Computed values

Crystal & Space group & Method & Remark & Result & expt. \\
\hline
AgVF7 & Cmcm & r2SCAN+U & - & largest site-resolved magnetic moment 0.49 μB; volume magnetization μ$_{0M}$ 0.00 T; energy of the lowest non-ferromagnetic order relative to the ferromagnetic state -32.2 meV per magnetic atom & - \\
LiNiSe$_{2}$ & P-3m1 & r2SCAN+rVV10 & - & largest site-resolved magnetic moment 0.88 μB; volume magnetization μ$_{0M}$ 0.17 T; Fermi-level spin polarization magnitude 100 %; energy of the lowest non-ferromagnetic order relative to the ferromagnetic state 17 meV per magnetic atom & - \\
CaCrHO2 & P42/mnm & r2SCAN+rVV10 & - & largest site-resolved magnetic moment 2.17 μB; volume magnetization μ$_{0M}$ 0.00 T; energy of the lowest non-ferromagnetic order relative to the ferromagnetic state -124 meV per magnetic atom & - \\
MgNi$_{2}$ & Fd-3m & DFT-r2SCAN & the magnetic order is undecided & largest site-resolved magnetic moment 0.33 μB; volume magnetization μ$_{0M}$ 0.18 T; Fermi-level spin polarization magnitude 34 %; energy of the lowest non-ferromagnetic order relative to the ferromagnetic state 5 meV per magnetic atom & - \\
MoBr$_{2}$F & Immm & r2SCAN+rVV10 & - & largest site-resolved magnetic moment 1.66 μB; volume magnetization μ$_{0M}$ 0.36 T & - \\
Rb$_{3}$Cr$_{4}$F$_{12}$ & P1 & r2SCAN+U & - & largest site-resolved magnetic moment 3.09 μB; volume magnetization μ$_{0M}$ 0.62 T; energy of the lowest non-ferromagnetic order relative to the ferromagnetic state 4 meV per magnetic atom & - \\
ScMoO3 & R3c & r2SCAN+U & - & largest site-resolved magnetic moment 1.71 μB; volume magnetization μ$_{0M}$ 0.00 T; energy of the lowest non-ferromagnetic order relative to the ferromagnetic state -38.4 meV per magnetic atom & - \\
Cs$_{2}$CaEuCl$_{6}$ & Fm-3m & r2SCAN+rVV10 & the magnetic order is undecided & largest site-resolved magnetic moment 6.84 μB; volume magnetization μ$_{0M}$ 0.25 T; energy of the lowest non-ferromagnetic order relative to the ferromagnetic state 0.0 meV per magnetic atom & - \\
K$_{2}$ZnMnF$_{6}$ & Fm-3m & DFT-r2SCAN & - & largest site-resolved magnetic moment 4.21 μB; volume magnetization μ$_{0M}$ 0.00 T; energy of the lowest non-ferromagnetic order relative to the ferromagnetic state -4 meV per magnetic atom & - \\
CaMn2O4 & Ama2 & r2SCAN+U+rVV10 & - & largest site-resolved magnetic moment 3.30 μB; volume magnetization μ$_{0M}$ 0.00 T; energy of the lowest non-ferromagnetic order relative to the ferromagnetic state -15.6 meV per magnetic atom & CaMn2O4 (orthorhombic, Pbcm): ordered moment 3.6 μB (for Mn, 4.2 K) \\
CuBr$_{2}$ & P2$_{1}$/c & r2SCAN+rVV10 & - & largest site-resolved magnetic moment 0.49 μB; volume magnetization μ$_{0M}$ 0.00 T; energy of the lowest non-ferromagnetic order relative to the ferromagnetic state -7.6 meV per magnetic atom & CuBr2 (C2/m): ordered moment 0.39 μB (for Cu, 1.8 K, neutron powder diffraction) \\
KBaMnFe$_{3}$O$_{7}$ & P6$_{3}$ & r2SCAN+U & - & largest site-resolved magnetic moment 4.17 μB; volume magnetization μ$_{0M}$ 0.00 T; energy of the lowest non-ferromagnetic order relative to the ferromagnetic state -237 meV per magnetic atom & - \\
YMnO3 & P21/m & r2SCAN+U & - & largest site-resolved magnetic moment 3.31 μB; volume magnetization μ$_{0M}$ 0.00 T; energy of the lowest non-ferromagnetic order relative to the ferromagnetic state -17 meV per magnetic atom & YMnO3 (hexagonal, P63cm): ordered moment 2.9 μB (for Mn, 30 K, neutron powder diffraction), saturation moment per atom 0.04 μB (in a saturating field, average per Mn over oxygen-deficient strained film on Al2O3 with coexisting ferromagnetic and antiferromagnetic regions, SQUID magnetometry) \\
EuRhCu$_{4}$ & P-6m2 & DFT-r2SCAN & - & largest site-resolved magnetic moment 6.65 μB; volume magnetization μ$_{0M}$ 0.85 T; Fermi-level spin polarization magnitude 63 %; energy of the lowest non-ferromagnetic order relative to the ferromagnetic state 5 meV per magnetic atom & - \\
KNiO$_{2}$ & C2/m & r2SCAN+U & - & largest site-resolved magnetic moment 1.03 μB; volume magnetization μ$_{0M}$ 0.00 T; energy of the lowest non-ferromagnetic order relative to the ferromagnetic state -6 meV per magnetic atom & - \\
Mg$_{3}$Cr$_{2}$O$_{6}$ & C2/m & r2SCAN+U & - & largest site-resolved magnetic moment 2.44 μB; volume magnetization μ$_{0M}$ 0.00 T; energy of the lowest non-ferromagnetic order relative to the ferromagnetic state -19 meV per magnetic atom & - \\
Ce2Fe15Ga2 & R-3m & DFT-r2SCAN & - & largest site-resolved magnetic moment 2.83 μB; volume magnetization μ$_{0M}$ 1.54 T; Fermi-level spin polarization magnitude 56 % & - \\
Mo7O(P2O7)6 & Pm & r2SCAN+U & the magnetic order is undecided & largest site-resolved magnetic moment 1.71 μB; volume magnetization μ$_{0M}$ 0.00 T; energy of the lowest non-ferromagnetic order relative to the ferromagnetic state 0.0 meV per magnetic atom & - \\
TaVF7 & R3 & r2SCAN+U & the magnetic order is undecided & largest site-resolved magnetic moment 2.26 μB; volume magnetization μ$_{0M}$ 0.29 T; energy of the lowest non-ferromagnetic order relative to the ferromagnetic state 0.0 meV per magnetic atom & - \\
KCuCoS2 & I-4m2 & DFT-r2SCAN & - & largest site-resolved magnetic moment 2.16 μB; volume magnetization μ$_{0M}$ 0.00 T; energy of the lowest non-ferromagnetic order relative to the ferromagnetic state -197 meV per magnetic atom & - \\
CrFeNi$_{2}$ & I4/mmm & DFT-r2SCAN & - & largest site-resolved magnetic moment 2.94 μB; volume magnetization μ$_{0M}$ 0.00 T; Fermi-level spin polarization magnitude 0.0 %; energy of the lowest non-ferromagnetic order relative to the ferromagnetic state -363 meV per magnetic atom & - \\
NaBa$_{2}$GdS$_{4}$ & Fmm2 & DFT-r2SCAN & - & largest site-resolved magnetic moment 6.97 μB; volume magnetization μ$_{0M}$ 0.00 T; energy of the lowest non-ferromagnetic order relative to the ferromagnetic state -2 meV per magnetic atom & - \\
Ca2PtRhO6 & P21/c & DFT-r2SCAN & the magnetic order is undecided & largest site-resolved magnetic moment 0.45 μB; volume magnetization μ$_{0M}$ 0.10 T; Fermi-level spin polarization magnitude 100 %; energy of the lowest non-ferromagnetic order relative to the ferromagnetic state 0.0 meV per magnetic atom & - \\
U$_{3}$TiSb$_{5}$ & P6$_{3}$/mcm & DFT-PBE & - & largest site-resolved magnetic moment 2.29 μB; volume magnetization μ$_{0M}$ 0.41 T; Fermi-level spin polarization magnitude 90 %; energy of the lowest non-ferromagnetic order relative to the ferromagnetic state 31 meV per magnetic atom & - \\
NpCo$_{2}$Ge$_{2}$ & I4/mmm & DFT-r2SCAN & - & largest site-resolved magnetic moment 3.63 μB; volume magnetization μ$_{0M}$ 0.00 T; Fermi-level spin polarization magnitude 0.0 %; energy of the lowest non-ferromagnetic order relative to the ferromagnetic state -87 meV per magnetic atom & - \\
Mn$_{6}$FeGaN$_{2}$ & Fm-3m & DFT-r2SCAN & - & largest site-resolved magnetic moment 3.03 μB; volume magnetization μ$_{0M}$ 0.00 T; Fermi-level spin polarization magnitude 0.0 %; energy of the lowest non-ferromagnetic order relative to the ferromagnetic state -10 meV per magnetic atom & - \\
GaCrO$_{2}$ & R-3m & r2SCAN+U & - & largest site-resolved magnetic moment 2.39 μB; volume magnetization μ$_{0M}$ 0.00 T; Fermi-level spin polarization magnitude 0.0 %; energy of the lowest non-ferromagnetic order relative to the ferromagnetic state -37 meV per magnetic atom & - \\
Gd$_{2}$Mg$_{3}$Tl$_{3}$ & Cmmm & DFT (LDA) & - & largest site-resolved magnetic moment 7.05 μB; volume magnetization μ$_{0M}$ 0.00 T; Fermi-level spin polarization magnitude 0.0 %; energy of the lowest non-ferromagnetic order relative to the ferromagnetic state -11 meV per magnetic atom & - \\
FeRuP & Pnma & DFT-r2SCAN & - & largest site-resolved magnetic moment 2.99 μB; volume magnetization μ$_{0M}$ 0.90 T; Fermi-level spin polarization magnitude 39 %; energy of the lowest non-ferromagnetic order relative to the ferromagnetic state 59.9 meV per magnetic atom & - \\
NiAs-type MnO & P63/mmc & DFT-HSE06 & - & largest site-resolved magnetic moment 4.23 μB; volume magnetization μ$_{0M}$ 0.00 T; energy of the lowest non-ferromagnetic order relative to the ferromagnetic state -153 meV per magnetic atom & MnO (Fm-3m): ordered moment 4.79 μB (for Mn) \\
NaTiSe2 & R-3m & r2SCAN+rVV10 & the magnetic order is undecided & largest site-resolved magnetic moment 0.84 μB; volume magnetization μ$_{0M}$ 0.00 T; Fermi-level spin polarization magnitude 0.0 %; energy of the lowest non-ferromagnetic order relative to the ferromagnetic state -1 meV per magnetic atom & - \\
PbMnCl6 & R-3 & r2SCAN+U & - & largest site-resolved magnetic moment 4.43 μB; volume magnetization μ$_{0M}$ 0.00 T; energy of the lowest non-ferromagnetic order relative to the ferromagnetic state -17.2 meV per magnetic atom & - \\